compound; symmetry; case; method; result; experimental value
CuCo2AlO4; C2/m; at 6 GPa; DFT-PBE; calculated VBM–CBM gap 0.0 eV; -
RbHg2BO3F2; R32; -; mBJ; m_e* 0.77 m_e; -
VPt2Si3; Pmc21; (001) biaxial strain, ε = -2.4%; DFT-r2SCAN; "lattice parameter along the a axis 3.391 Å; unit-cell edge length b 8.875 Å; unit-cell edge length c 5.514 Å; density 10.51 g/cm^3; mean NN distance 2.414 Å; minimum distance from Si to its nearest neighbors 2.385 Å"; -
ordered GaP0.4As0.6; R3m; uniaxial strain ε = +1.5% along [11-20]; PBE+D3(BJ); calculated minimum vertical band gap 0.743 eV; unstrained GaP0.4As0.6 (alloy, F-43m): band gap 1.91 eV (300 K)